## trigonal CoNi2Si6(10-10) slab (P-3m1), 13.1 Å film
DFT-r2SCAN results
work function: 4.88 eV

## La2Ni3PdZn3Ge3 (P3m1)
DFT-PBEsol results
formation energy: -0.49 eV per atom

## trigonal SrCd2P2(0001) slab (P-3m1), 14.6 Å film
PW91 results
remark: doubtful: it includes the strain energy of another functional's geometry
surface energy: 0.54 J/m²

## monoclinic Cs2Y2Hg2Se3S3 (Cm)
DFT-r2SCAN results
energy of mixing from CsYHgSe3 and CsYHgS3 in the Cmcm structure: 7.227 meV/atom

## alpha-GeS, isolated sheet, 1 layer
DFT-PBEsol results
electron affinity: 3.44 eV
expt.: GeS (Pnma): electron affinity = 4.11 eV (photoemission ionisation energy minus band gap)

## trigonal In2NAs (P3m1), Cd dopant on an In site (4-fold site), 12.5% Cd
DFT-PBE results
lattice constant a: 3.858 Å
lattice constant c: 6.794 Å
mean distance from the doped site to its nearest neighbour: 2.189 Å
change in volume per atom: -1.641 %

## tetragonal Cd3Hg2SeTe4(100) slab (I-4m2), 7.0 Å film
WC results
calculated band gap: 1.19 eV

## monoclinic CoNiSi2(001) slab (P2_1), 13.3 Å film
DFT-PBE results
remark: doubtful: it includes the strain energy of another functional's geometry
surface energy: 1.14 J/m²